Simulation summary

With LDA, we obtain for tetragonal MgZnZr [P4/nmm, No. 129] (biaxially strained by +1.2% in the (001) plane) a volume of 18.9 Å³ per atom.
Calculations on orthorhombic As2Ga5PSb2 [Imm2, No. 44] with PBEsol yield a volume of 24.3 Å³ per atom.
With PBEsol, we obtain for rhombohedral O6PbSnY2 [R-3, No. 148] a volume of 15.3 Å³ per atom.
With PBEsol+D3, we obtain for tetragonal beryllium selenide [P4/nmm, No. 129] a volume of 17.6 Å³ per atom.
Calculations on tetragonal RhScTi [P4/nmm, No. 129] with HISS yield a volume of 17.6 Å³ per atom.
With r2SCAN, we obtain for tetragonal MoNi5 [P4/mmm, No. 123] a volume of 11.4 Å³ per atom.
With HSE06, we obtain for orthorhombic HfNa2Rb2S4 [C222, No. 21] a volume of 33.7 Å³ per atom.
With MS0, we obtain for tetragonal Mo3NbTa2 [P4/mmm, No. 123] a volume of 16.4 Å³ per atom.
Calculations on cubic perovskite barium metasilicate with LDA yield a volume of 10.5 Å³ per atom.
With HISS, we obtain for orthorhombic AlO6Pb2Ta [Pmm2, No. 25] a volume of 12.1 Å³ per atom.
With HSE06, we obtain for CuAlO2 [Pna21] a volume of 11.1 Å³ per atom. Experiment gives CuAlO2 (R-3m) a volume of 10.04 Å³/atom (diffraction).
Calculations on monoclinic CaGe4O9 [C2, No. 5] (biaxially strained by +1% in the (010) plane) with r2SCAN yield a volume of 12.2 Å³ per atom.
With AM05, we obtain for tetragonal BeMgS4Zn2 [P-42m, No. 111] (biaxially strained by -0.5% in the (100) plane) a volume of 18.6 Å³ per atom.
With optB88-vdW, we obtain for orthorhombic AuCu2Nb3Zn6 [Cmmm, No. 65] a volume of 14.8 Å³ per atom.
With HSE06, we obtain for tetragonal MgPd3Sc2 [P4/mmm, No. 123] (10 GPa) a volume of 16.1 Å³ per atom.
Calculations on rhombohedral LaNPZn [R3m, No. 160] with r2SCAN+D3(BJ)-ATM+SOC yield a volume of 19.5 Å³ per atom.
With GFN1-xTB (tight binding), we obtain for Ge2Sn7C [R3m] a volume of 26.8 Å³ per atom.
Calculations on Ba2Ni3Ga [Pmm2] with r2SCAN yield a volume of 23.4 Å³ per atom.
Calculations on Mg4Pt3AuAl2 [C2] with optB88-vdW yield a volume of 18.2 Å³ per atom.
With r2SCAN, we obtain for tetragonal Co2Ge2Yb [I4/mmm, No. 139] a volume of 15.5 Å³ per atom.
With mBEEF, we obtain for hexagonal B4TaZr [P6/mmm, No. 191] a volume of 9.5 Å³ per atom.
With PBEsol, we obtain for monoclinic Bi4CdSr4Zn [Cm, No. 8] a volume of 33.5 Å³ per atom.
With LAK, we obtain for trigonal PRbSn [P3m1, No. 156] a volume of 32.8 Å³ per atom.
Calculations on tetragonal HfPd2Sr [P4/mmm, No. 123] with HISS yield a volume of 21.9 Å³ per atom.
With rVV10, we obtain for triclinic AsS4Sc [P-1, No. 2] a volume of 23.0 Å³ per atom.
With SevenNet-0+D3(BJ) (machine-learned potential), we obtain for triclinic Al2O11SiSn3 [P1, No. 1] a volume of 14.8 Å³ per atom.
With MACE-MPA-0 (machine-learned potential), we obtain for ZrNbSn [I4/mmm] a volume of 21.4 Å³ per atom.
Calculations on NbInPb [Cmcm] with r2SCAN yield a volume of 22.1 Å³ per atom.
With LDA, we obtain for In4BP4Bi [Imm2] a volume of 23.6 Å³ per atom.
Calculations on orthorhombic nickel germanide [Pnma, No. 62] (biaxially strained by -3% in the (001) plane) with PBEsol yield a volume of 12.8 Å³ per atom. As measured, unstrained NiGe (Pnma) has a volume of 13.40 Å³/atom (diffraction).
With LDA, we obtain for half-Heusler sodium zinc antimonide a volume of 21.9 Å³ per atom. Experimentally, NaZnSb (P4/nmm) has a volume of 24.61 Å³/atom (diffraction).
With PBEsol, we obtain for tetragonal zinc gallium selenide [P-42m, No. 111] a volume of 23.4 Å³ per atom.